First-principles data

| Formula | Space group | Case | Functional | Remark | Result | measured |
|---|---|---|---|---|---|---|
| rhombohedral CoTlB2O6 | R-3, #148 | - | DFT (PBEsol) | - | computed widest gap near the Fermi level 0.991 eV; computed gap between filled and empty levels 0.991 eV | - |
| gahnite (Al2ZnO4) | - | substitutional Zr on the Zn site, 1 out of 8 | r²SCAN+rVV10 | doubtful: the moment doesn't fit the electron count, so bands are partly filled on this k-mesh | computed widest gap near the Fermi level 4.698 eV; computed gap between filled and empty levels 0.000 eV | - |
| orthorhombic Ga3BNP3 | Amm2, #38 | - | MN12-SX | - | computed widest gap near the Fermi level 0.533 eV; computed gap between filled and empty levels 0.533 eV | - |
| orthorhombic ordered HfSn0.5Ge0.5O4 | Pmmm, #47 | - | hybrid DFT (HSE06) | - | computed widest gap near the Fermi level 3.414 eV; computed gap between filled and empty levels 3.414 eV | - |
| trigonal Pt2SnSSe5 | P3m1, #156 | substitutional Te on the S site, 1 out of 4 | r²SCANh | doubtful | computed widest gap near the Fermi level 0.325 eV; computed gap between filled and empty levels 0.325 eV | - |
| rhombohedral VScMg2O6 | R3, #146 | neutral vacant Mg site (site 1 of 2), 40-atom supercell | hybrid DFT (HSE06) | doubtful | computed widest gap near the Fermi level 2.185 eV | - |
| zinc-blende InSb | - | - | hybrid DFT (HSE06) | - | computed widest gap near the Fermi level 0.368 eV; computed gap between filled and empty levels 0.368 eV | band gap = 0.18 eV (cubic, 300 K) |
| cubic RhF3 | Fd-3m, #227 | - | RS-DDH | - | computed widest gap near the Fermi level 4.108 eV; computed gap between filled and empty levels 4.108 eV | - |
| ordered W0.4Mo0.6Se2 | - | two-dimensional crystal | DFT-LDA | - | computed widest gap near the Fermi level 1.570 eV; computed gap between filled and empty levels 1.570 eV | - |
| KGaPH | P3m1 | As substituting for P, 1 in 9 | hybrid DFT (HSE06) | - | computed widest gap near the Fermi level 2.592 eV; computed gap between filled and empty levels 2.592 eV | - |
| orthorhombic ordered Mg0.375Cd0.375Zn0.25O | Amm2, #38 | - | SOGGA | - | computed widest gap near the Fermi level 0.387 eV; computed gap between filled and empty levels 0.387 eV | - |
| orthorhombic SnPtS | Pca2_1, #29 | - | GW (G0W0 from r²SCAN) | - | computed widest gap near the Fermi level 1.200 eV; computed gap between filled and empty levels 1.200 eV | - |
| orthorhombic ZnSiN2 | Pna21 | As substituting for Si, 1 in 8 | HSEsol | - | computed widest gap near the Fermi level 2.611 eV; computed gap between filled and empty levels 1.093 eV; net spin moment of the cell 1 μB; largest spin moment on one atom 0.230 μB | - |
| triclinic Ga2InTeSe2 | P1, #1 | substitutional Br on the Se site (site 4 of 4), 1 out of 12 | r²SCAN+D3(BJ)-ATM | - | computed widest gap near the Fermi level 0.836 eV; computed gap between filled and empty levels 0.000 eV | - |
| Zn8S4Se3Te | P3m1 | neutral Se vacancy (site 2 of 3), 48-atom cell | DD-PBE0+SOC | - | computed widest gap near the Fermi level 0.964 eV; computed gap between filled and empty levels 0.964 eV | - |
| hexagonal InYO3 | P6_3cm, #185 | - | LAK | - | computed widest gap near the Fermi level 2.813 eV; computed gap between filled and empty levels 2.813 eV | band gap = 3.8 eV (powder, diffuse reflectance edge) |
| tetragonal ScSi2NbO8 | I-4, #82 | neutral vacant Nb site, 48-atom supercell | hybrid DFT (HSE06) | doubtful | computed widest gap near the Fermi level 1.078 eV | - |
| ferroelectric TaLiO3 | R3c, #161 | substitutional Sc on the Li site, 1 out of 8 | LC-ωPBE | doubtful: the moment doesn't fit the electron count, so bands are partly filled on this k-mesh | computed widest gap near the Fermi level 7.238 eV; computed gap between filled and empty levels 0.000 eV; net spin moment of the cell 0.500 μB; largest spin moment on one atom 0.154 μB | undoped TaLiO3 (R3c): band gap = 4.64 eV (optical absorption edge) |
| Ga4In2Te3S3 | - | substitutional Bi on the Te site (next to 3 Ga) in a sheet, 1 out of 9 | TASK | - | computed widest gap near the Fermi level 1.701 eV; computed gap between filled and empty levels 0.000 eV | - |
| Cs2ZnPo2 | C2/c | K substituting for Cs, 1 in 12 | r²SCANh | - | computed widest gap near the Fermi level 2.253 eV; computed gap between filled and empty levels 2.253 eV | - |
| InAlSe2 | Cc | - | DFT (PBEsol) | - | computed widest gap near the Fermi level 0.622 eV; computed gap between filled and empty levels 0.622 eV | - |
| monoclinic InNaK2I4 | P2/m, #10 | substitutional Br on the I site (next to 1 In, 3 K and 2 Na), 4.17% Br substitution | hybrid DFT (HSE06) | - | computed widest gap near the Fermi level 3.496 eV; computed gap between filled and empty levels 3.496 eV | - |
| cubic ZnUBa2O6 | Fm-3m, #225 | neutral U-on-Zn antisite defect, 40-atom supercell | PBEsol+U | doubtful | computed widest gap near the Fermi level 2.629 eV | - |
| triclinic LiHFeAsO5 | P-1, #2 | substitutional N on the O site (site 4 of 5), 1 out of 20 | hybrid DFT (HSE06) | not the ground state | computed widest gap near the Fermi level 2.113 eV; computed gap between filled and empty levels 2.113 eV; net spin moment of the cell 19 μB; largest spin moment on one atom 4.296 μB | - |
| 3C-SiC | F-43m, #216 | substitutional O on the C site, 1 out of 27 | DFT (PBEsol) | - | computed widest gap near the Fermi level 1.202 eV; computed gap between filled and empty levels 0.282 eV | undoped SiC (3C, F-43m): band gap = 2.4 eV (300 K) |
| orthorhombic ordered Cd0.75Hg0.25S0.75Te0.25 | Pmm2, #25 | substitutional Cl on the S site (site 2 of 3), 16.7% Cl substitution | hybrid DFT (HSE06) | - | computed widest gap near the Fermi level 0.551 eV; computed gap between filled and empty levels 0.000 eV | - |
| orthorhombic ordered Mg0.25Zn0.75Se0.25Te0.75 | Pmm2, #25 | - | DFT (r2SCAN) | - | computed widest gap near the Fermi level 1.846 eV; computed gap between filled and empty levels 1.846 eV | - |
| monoclinic YNaO2 | C2/c, #15 | neutral Na-on-Y antisite defect (site 2 of 2), 32-atom supercell | hybrid DFT (HSE06) | - | computed widest gap near the Fermi level 5.009 eV; computed gap between filled and empty levels 0.427 eV; net spin moment of the cell 2 μB; largest spin moment on one atom 0.434 μB | - |
| LiScRhSb | F-43m | Pd substituting for Rh, 1 in 8 | DFT (PBEsol) | - | computed widest gap near the Fermi level 0.872 eV; computed gap between filled and empty levels 0.000 eV | - |
| Ga6P3AsSb2 | P3m1 | - | hybrid DFT (HSE06) | - | computed widest gap near the Fermi level 0.288 eV; computed gap between filled and empty levels 0.288 eV | - |
| trigonal CdI2 | P-3m1, #164 | - | r²SCAN+D3(BJ) | - | computed widest gap near the Fermi level 2.721 eV; computed gap between filled and empty levels 2.721 eV | CdI2 (phase not stated): band gap = 3.5 eV |
| rhombohedral ZnGaInO4 | R3m, #160 | - | TASK | - | computed widest gap near the Fermi level 2.667 eV; computed gap between filled and empty levels 2.667 eV | ZnGaInO4 (R-3m): band gap = 3.27 eV (powder, optical gap) |